Computed values

Ru2TaNbN4 (P3m1), on the lattice of Ti2TaNbN4 | rSCAN | average DOS within approximately ±0.2 eV of the Fermi level: 0.483 states/eV per atom
CdIn4P4S (R3m) | DFT (PBEsol) | hole eff. mass (directional harmonic avg.): 0.138 m_0 | VRH shear modulus G: 29.11 GPa | Hill-averaged Young's modulus: 76.03 GPa | stiffness matrix element C11: 111.7 GPa | stiffness matrix element C12: 45.50 GPa
ordered AgBTe1.5Se0.5 (C2) | TPSS | volume: 22.8 Å3/atom
PbGeAs2 (I-42d) | DFT-LDA | minimum optical phonon frequency ω_min at the Γ point (imaginary modes negative): 34.62 cm-1
β-ThCl4 | r²SCAN+SOC | volume: 27.7 Å3/atom; vs measured: volume = 26.98 Å³/atom (diffraction)
WNb2Al9 (Fmmm) | PET-MAD-S 1.6 (machine-learned potential) | volume: 15.4 Å3/atom
SnGeSi4 (P3m1), at 4 GPa | PBE0-1/3 | calculated bandgap: 1.63 eV
MgAg2SiS4 (I-42m), 1 GPa | r²SCAN+D3(BJ) | volume: 21.0 Å3/atom
MgZnCdSeTe2 (C2) | N12-SX (remark: doubtful: it includes the strain energy of another functional's geometry) | mixing energy relative to MgZn2SeTe2 and MgCd2SeTe2 in the Imm2 structure: 1.003 meV atom⁻¹
MoAg (P2_1/m) | DFT (PBEsol) | formation enthalpy: 0.38 eV per atom
ZrTi2B6 (R-3m) | HSE06 hybrid DFT | calculated bandgap: 0.00 eV
Y2ScInN4 (Cmmm), +1.2% biaxial strain in the (001) plane | DFT (PBEsol) | calculated lowest direct band-gap energy E_dir: 0.694 eV
V4Ni (C2/m), +3% equibiaxial strain in (001) | MEAM (force field) | volume: 13.4 Å3/atom
BiSbAs2 (R3m), [1-100] axis strained uniaxially by +1% | DFT-LDA (remark: without LO-TO splitting) | highest Γ-point phonon frequency: 210 cm-1
Zr4Ta4AgAu3 (I4mm) | PET-OMAD-S (machine-learned potential) | bulk elastic modulus: 144 GPa
Na4ZnAsP (R3m) | SCAN | hole eff. mass (directional harmonic avg.): 0.809 m_0
ScNi5 (F-43m) | PBEsol+SOC | calculated bandgap: 0.00 eV
ordered NbGa0.5Al1.5 (R-3m), 6 GPa | BEEF-vdW | volume: 15.2 Å3/atom
SrMoF6 (P312), +0.8% equibiaxial strain in (11-20) | HSE06 hybrid DFT | unit-cell edge length a: 5.485 Å | cell length c: 5.372 Å | density ρ: 3.568 g/cm3 | mean nearest-neighbor separation: 2.014 Å | minimum distance from Sr to its nearest neighbors: 2.436 Å | longest center-to-vertex distance in the Sr coordination polyhedron: 2.448 Å
PdPtNi2GeSi (P4mm) | r2SCAN meta-GGA | unit-cell edge length a: 3.577 Å | cell length c: 6.120 Å | density ρ: 11.02 g/cm3 | mean nearest-neighbor separation: 2.345 Å | average distance from Pt to its 13 nearest neighbors: 2.781 Å | average distance from Pd to its 13 nearest neighbors: 2.833 Å
CuAsS2 (Pnma) | r2SCAN meta-GGA | volume: 19.5 Å3/atom
HfPtNiZn (F-43m), +2% equibiaxial strain in (111) | PET-OMat-S (machine-learned potential) | minimum optical phonon frequency ω_min at the Γ point (imaginary modes negative): 79.49 cm-1
ordered Ba0.25Sr0.75CaSb (Amm2) | DFT (PBEsol) | bulk elastic modulus: 34 GPa
BaSnF4 (Amm2) | DFT (PBEsol) | unit-cell edge length a: 5.826 Å | cell parameter along the b axis: 6.166 Å | cell length c: 6.216 Å | density ρ: 4.939 g/cm3 | mean nearest-neighbor separation: 2.321 Å | average distance from Ba to its 8 nearest neighbors: 2.663 Å; vs measured: BaSnF4 (tetragonal, P4/nmm): density = 5.15 g/cm³ (X-ray density)